DFT results

CsH₃P₂O₆ in P1̄ by r2SCAN + spin-orbit coupling → magnitude of the valence-band spin splitting 0.00 meV, linear-in-k valence-band spin-splitting parameter 0.00 eV Å, conduction-electron spin splitting 0.00 meV, conduction band spin splitting parameter αc 0.00 eV Å
ErNiGe₃ in Cmmm by r²SCAN → interband imaginary permittivity ε″ at 3 eV 15, interband imaginary permittivity ε″ at 5 eV 11
KPaVO5 in C2/c by r²SCAN → formation energy per atom -3.06 eV/atom
Ba₂ReO₃N in Cmcm by r²SCAN → magnetic polarization J 0.056 T, degree of spin polarisation at the Fermi energy -85 %
Cs2MnAuS4 in Amm2 by r2SCAN+rVV10 → total magnetic moment per atom 0.00 Bohr magnetons per atom
TiW₇ in Im3̄m by r²SCAN → electronic density of states at the Fermi level N(EF) 0.31 per eV per atom
Rb3Na2HgF9 in P-3m1 by r²SCAN → density of states at the Fermi level with spin-orbit coupling 0.56 per eV per atom
Ag2TeO4 in Pbam by r²SCAN → Te–O nearest-neighbor distance 1.87 angstrom, Ag–O nearest-neighbor distance 2.41 angstrom
MgPd₁₄Cu in Amm2 by r²SCAN → total magnetic moment per atom 0.25 Bohr magnetons per atom
MnFeSb₆ in C2/m by HSE06 → computed energy band gap 0.00 eV
Ti5Ru6Zn in Immm by r²SCAN → interband imaginary permittivity ε″ at 3 eV 29, interband imaginary permittivity ε″ at 5 eV 12
Sr₆UO₈ in Fm3̄m by r2SCAN+U → U 6d orbital occupancy per atom 1.6, U 6d-band center vs. VBM (occupied states) -4.98 eV, U 5f orbital occupancy per atom 2.8, U 5f-band center vs. VBM (occupied states) -1.43 eV, O 2p orbital occupancy per atom 5.2, O 2p-band center vs. VBM (occupied states) -4.13 eV
Cs₅Ce₂F₁₂ in C2/m by r2SCAN+U → plasma frequency ωp 0.16 eV, vF,rms 0.17 ×10⁵ m/s, ρ0λ product 345 ×10⁻¹⁶ Ω m², minimum plasma energy ħω_p 0.00 eV, largest principal value of ωp 0.28 eV, product of bulk resistivity and mean free path (ρ0λ) along the optimal axis 115 ×10⁻¹⁶ Ω m²
Ag₂Te₂Se in P1̄ by r2SCAN+rVV10 → Ag 4d orbital occupancy per atom 9.8, EF-referenced center of mass of the occupied Ag 4d partial DOS -4.37 eV, Te 5s orbital occupancy per atom 1.9, EF-referenced center of mass of the occupied Te 5s partial DOS -11.25 eV, Te 5p orbital occupancy per atom 4.3, EF-referenced center of mass of the occupied Te 5p partial DOS -3.00 eV
ZrCo₃P₂ in C2/m by r²SCAN → cell volume per atom 12.2 Å3/atom
Rb₃WCl₇ in P4/mbm by r2SCAN+U+rVV10 → total magnetic moment per atom 0.00 Bohr magnetons per atom
V6Ga2P in P-62m by r²SCAN → C11 242 GPa, C12 91.8 GPa, C13 49.9 GPa, C33 166 GPa, C44 95.9 GPa
CoIr₅ in Cmmm by r²SCAN → Co 3d orbital occupancy per atom 7.6, EF-referenced center of mass of the occupied Co 3d partial DOS -2.79 eV, Ir 5d orbital occupancy per atom 7.9, EF-referenced center of mass of the occupied Ir 5d partial DOS -3.85 eV
Hf₃ZrO₈ in P1̄ by r²SCAN → Hf 5d orbital occupancy per atom 1.7, Hf 5d-band center vs. VBM (occupied states) -3.39 eV, Zr 4d orbital occupancy per atom 1.7, Zr 4d-band center vs. VBM (occupied states) -3.34 eV, O 2p orbital occupancy per atom 4.9, O 2p-band center vs. VBM (occupied states) -2.38 eV
Ba₂HfTiO₆ in Fm3̄m by r2SCAN + spin-orbit coupling → magnitude of the valence-band spin splitting 0.00 meV, linear-in-k valence-band spin-splitting parameter 0.00 eV Å, conduction-band spin-orbit splitting ΔSO 0.079 eV, conduction-electron spin splitting 0.00 meV, conduction band spin splitting parameter αc 0.00 eV Å
Sr₄MgNb₃O₁₂ in Im3̄m by r²SCAN → real part of the relative permittivity at 633 nm 3.3, imaginary part of the relative permittivity at 633 nm 0.24
Ce4CI2Br3 in C2/m by r2SCAN+U (remark: One compound that might be among its lowest competing phases, Ce10C4I15 (structure by analogy, space group P-1, with 29 atoms in its primitive cell), went uncalculated, so the energy above the hull may be too low) → E_hull 2 meV per atom
HfZnGa in P6̄m2 by r²SCAN → formation energy per atom -0.44 eV/atom
Pt₄Ge₃Si in Pm by HSE06 → computed energy band gap 0.00 eV
MgCoAs in Pnma by r²SCAN → electronic density of states at the Fermi level N(EF) 0.46 per eV per atom
Fe₂IrSi in P4mm by r²SCAN → reflectivity at 450 nm 47 %, reflectivity at 550 nm 56 %, reflectivity at 633 nm 61 %, reflectivity at 650 nm 62 %
digallium triselenide in P6₁22 by r2SCAN+rVV10 shifted to the HSE06 gap → long-wavelength limit of the optical refractive index n∞ 2.63, electronic dielectric constant 6.90, RI at 589 nm 2.85, static electronic birefringence 0.167, birefringence (λ = 589 nm) 0.191, optical absorption edge at 1 μm⁻¹ (direct transitions only) 2.61 eV; vs observed: Ga2Se3 (F-43m): refractive index = 2.7 (Wemple-DiDomenico fit to the index from reflectance below the gap); Ga2Se3 (phase not stated): electronic permittivity = 8.9
Zr₉Nb₄O₃ in P6₃/mmc by r²SCAN → colour parameter L* 80, color coordinate a* 2, b* coordinate in CIELAB colour space 1, CIELAB chroma 2
VMo3Cr4 in Pmmm by r²SCAN → average interband dielectric loss factor ε″ over the 800–2500 nm band 28
Co₂RhAl₈ in Immm by r²SCAN → electronic density of states at the Fermi level N(EF) 0.21 per eV per atom
Sr₂Pd₃AgZn₄ in P4̄m2 by r²SCAN → interband imaginary permittivity ε″ at 0.5 eV 83, interband imaginary permittivity ε″ at 0.75 eV 51, interband imaginary permittivity ε″ at 1 eV 43, interband imaginary permittivity ε″ at 1.25 eV 25, interband imaginary permittivity ε″ at 1.5 eV 22, interband imaginary permittivity ε″ at 2 eV 11
MnGaF5 in C2/c by r2SCAN+U → K/G 2.43, longitudinal sound velocity 5.76 km/s, shear wave velocity 2.97 km/s, vm 3.33 km/s, θ_Debye 424 K, minimum phonon thermal conductivity 1.2 W m⁻¹ K⁻¹